Computed values

Q: What does r2SCAN meta-GGA give for hexagonal ordered Sn$_{0.5}$Ge$_{0.5}$ in P$\bar{6}$m2 (-2% uniaxial strain along [0001])?
A: The average transverse strain is 0.318 %.

Q: What does TASK give for Ba3NF3 in Pm-3m?
A: The hole eff. mass (directional harmonic avg.) is 0.539 m_e.

Task: estimate the GGA-PBEsol result for tetragonal magnesium zirconium nitride MgZr$_3$N$_4$ in I4/mmm.
Answer: volume 11.5 Å3/atom

Task: estimate the DFT-LDA result for trigonal Ga$_2$AlBP$_4$ in P3m1.
Answer: formation energy from the elements -0.26 eV per atom

Q: What does DFT-LDA give for tetragonal zircon BiVO$_4$?
A: The formation energy from the elements is -2.25 eV per atom.

Task: estimate the r2SCAN+D3(BJ) result for trigonal Y$_2$H$_2$ClI$_3$ in P3m1 (remark: without LO-TO splitting).
Answer: highest optical phonon frequency at Γ 998 cm-1

Task: estimate the GGA-PBEsol result for trigonal cesium lutetium selenide CsLuSe$_2$ in P$\bar{3}$m1.
Answer: formation energy from the elements -1.65 eV per atom

Q: What does r2SCAN meta-GGA give for cubic Pd$_3$In intermetallic in Pm$\bar{3}$m?
A: The mean density of states in a window of roughly ±0.2 eV centred on E$_F$ is 0.756 states/eV per atom, the average Fermi velocity is 3.696 10⁵ m/s, the shear modulus (VRH average) is 43.23 GPa, the Hill-averaged Young's modulus is 119.1 GPa, the C$_{11}$ is 189.8 GPa and the C$_{12}$ is 147.4 GPa.

Q: What does HSE06 hybrid DFT give for W2Rh in Fd-3m?
A: The ν$_H$ is 0.356, the speed of sound (longitudinal, polycrystalline) is 4.809 km/s, the transverse acoustic velocity v$_T$ in polycrystalline form is 2.271 km/s and the Debye temperature derived from elastic moduli is 302.3 K.

Q: What does HSE06 hybrid DFT give for monoclinic calcium phosphide Ca$_5$P$_8$ in C2/m?
A: The calculated band-gap energy is 1.88 eV.

Q: What does GGA-PBEsol give for rhombohedral lithium mercury antimonide Li$_4$HgSb$_2$ in R$\bar{3}$m (remark: doubtful)?
A: The ⟨ε$_∞$⟩ is 8.926 and the polarization-averaged long-wavelength refractive index is 2.988.

Q: What does vdW-DF3-opt2 give for Au?
A: The volume is 17.5 Å3/atom.
Experiment gives it a volume of 16.88 Å³/atom (293 K, diffraction).

Task: estimate the HSE06 hybrid DFT result for orthorhombic LiInMn$_2$Sn$_2$ intermetallic in Imma.
Answer: calculated band-gap energy 0.00 eV

Task: estimate the PBEsol+DMFT result for SrNbO3 in R-3c.
Answer: maximum long-time d-shell magnetic moment in the paramagnetic phase 0.168 μB, largest instantaneous d-shell moment m$_{inst}$ 1.495 μB and quasiparticle mass enhancement 1.224

Task: estimate the DFT-LDA result for monoclinic titanium zirconium sulfide TiZr$_2$S$_6$ in C2/m (remark: doubtful).
Answer: conduction-band effective mass 0.68 m_e

Task: estimate the GGA-PBEsol result for tetragonal ordered Sc$_{0.25}$In$_{0.25}$Al$_{0.5}$N in P$\bar{4}$m2 (+1.6% biaxial strain in the (001) plane).
Answer: volume 12.6 Å3/atom

Task: estimate the vdW-DF-cx result for spinel CdIn2O4 in Fd-3m (-1% biaxial strain in the (110) plane).
Answer: volume 14.1 Å3/atom
Experiment gives unstrained CdIn2O4 (Fd-3m) a volume of 13.75 Å³/atom (diffraction).

Task: estimate the WC result for tetragonal magnesium platinum silver boride Mg$_2$Pt$_4$Ag$_2$B in I4/mmm.
Answer: mean density of states in a window of roughly ±0.2 eV centred on E$_F$ 0.247 states/eV per atom

Task: estimate the AM05 result for trigonal Cd$_3$Mg$_3$S$_2$Se$_4$ in P3m1.
Answer: conduction-band effective mass 0.15 m_e

Task: estimate the r2SCAN meta-GGA result for cubic MnGa$_4$ intermetallic in Im$\bar{3}$m (at 2 GPa).
Answer: total magnetic moment per atom 0.00 μ_B/atom

Q: What does GGA-PBEsol give for tetragonal PtNiCuAl$_3$ intermetallic in P4mm?
A: The formation energy from the elements is -0.61 eV per atom.

Q: What does GGA-PBEsol give for hexagonal ScZrZn$_6$ intermetallic in P$\bar{6}$m2 (remark: without LO-TO splitting)?
A: The highest optical phonon frequency at Γ is 261 cm-1.

Task: estimate the r2SCAN meta-GGA result for tetragonal AuSO$_4$ in I$\bar{4}$.
Answer: formation energy from the elements -0.81 eV per atom

Task: estimate the GGA-PBEsol result for monoclinic MgV$_2$S$_4$O$_2$ in Cm.
Answer: bulk modulus B 25 GPa